Computed values

With DFT (r2SCAN), we obtain for scandium zirconium oxide (Sc2ZrO4) (space group #63) a volume of 11.4 Å³/atom.
Calculations on AgSbO2(OH)2 (space group C2/m) with rev-vdW-DF2 yield a volume of 12.0 Å³/atom.
Calculations on ordered In0.5Ga2.5O4F (space group #12) with rev-vdW-DF2 yield a volume of 11.4 Å³/atom.
Calculations on vanadium tungsten oxide (V2W4O17) (space group #12) with DFT (r2SCAN) yield a volume of 13.4 Å³/atom.
With DFT (PBEsol), we obtain for FeCo2Sn3 (space group Cmmm) a volume of 16.7 Å³/atom.
With DFT (r2SCAN), we obtain for bismuth ruthenium oxide (Bi4Ru6O19) (space group #1) a volume of 12.5 Å³/atom.
With r2SCAN+rVV10, we obtain for RbNa6Zn8InF24 (space group #146) a volume of 12.1 Å³/atom.
Calculations on intermetallic V3Ni13Zn2 (space group #65) with DFT (r2SCAN) yield a volume of 11.0 Å³/atom.
Calculations on Cu2Si2O5 (space group #24) with r2SCAN+U+rVV10 yield a volume of 15.5 Å³/atom.
Experiment gives Eu2Mo3O12 (Pba2) a volume of 17.17 Å³/atom (300 K, diffraction). With r2SCAN+U, we obtain for Eu2Mo3O12 (space group Pba2) a volume of 17.4 Å³/atom.
With HSEsol, we obtain for brownmillerite Sr2ScGaO5 a volume of 13.8 Å³/atom.
With r2SCAN+rVV10, we obtain for Ba4Te3Br (space group I4/mmm) a volume of 41.2 Å³/atom.
With DFT (r2SCAN), we obtain for thorium tin oxide (ThSn2O6) (space group #12) a volume of 14.5 Å³/atom.
Calculations on KNaTeOF6 (space group #14) with DFT (r2SCAN) yield a volume of 15.3 Å³/atom.
With r2SCAN+rVV10, we obtain for ordered K0.75Na0.25Ir2ZnGe2 (space group #99) a volume of 19.2 Å³/atom.
Calculations on radium molybdenum oxide (Ra3Mo2O9) (space group #167) with hybrid DFT (HSE06) yield a volume of 15.7 Å³/atom.
Calculations on PbSnI6 (space group P-3m1) with r2SCAN+rVV10 yield a volume of 45.7 Å³/atom.
With r2SCAN+U+rVV10, we obtain for CrOF (space group #59) a volume of 10.7 Å³/atom.
With hybrid DFT (HSE06), we obtain for CdInAlGeP4 (space group Pc) a volume of 22.7 Å³/atom.
Calculations on Cd2AlSbO6 (space group #14) with DFT (r2SCAN) yield a volume of 10.9 Å³/atom.
Calculations on intermetallic YbNiIn2 (space group #63) with DFT (PBEsol) yield a volume of 20.2 Å³/atom.
With DFT (r2SCAN), we obtain for Co2Rh2Ga3Al (space group Pn-3m) a volume of 12.7 Å³/atom.
With DFT (r2SCAN), we obtain for Sc2TaNbSi4O16 (space group P-4m2) a volume of 10.4 Å³/atom.
With DFT (PBEsol), we obtain for zirconium tantalum aluminum carbide (Zr3Ta2AlC) (space group #227) a volume of 17.6 Å³/atom.
Experiment gives LiMnO2 (I41/amd) a volume of 9.22 Å³/atom (diffraction). Calculations on t-lithium manganese dioxide with r2SCANh yield a volume of 9.1 Å³/atom.
In the lab, GaS (P63/mmc) shows a volume of 21.57 Å³/atom (diffraction). With rev-vdW-DF2, we obtain for hexagonal gallium monosulfide a volume of 22.0 Å³/atom.
With DFT (r2SCAN), we obtain for Na3SbO (space group P-1) a volume of 22.8 Å³/atom.
With DFT (r2SCAN), we obtain for tantalum tungsten technetium oxide (TaW5TcO21) (space group #1) a volume of 14.1 Å³/atom.
Calculations on ScZrFe3Al (space group P63mc) with DFT (r2SCAN) yield a volume of 15.2 Å³/atom.
Calculations on CsGaS2-mC64 (space group #15) with DFT (r2SCAN) yield a volume of 28.6 Å³/atom.
With r2SCAN+rVV10, we obtain for rubidium nickel indium antimonide (RbNi6In3Sb2) (space group #164) a volume of 18.7 Å³/atom.
Calculations on indium gallium tin phosphide (In15Ga16Sn2P31) (space group #160) (spin polarisation off) with r2SCANh yield a volume of 23.2 Å³/atom.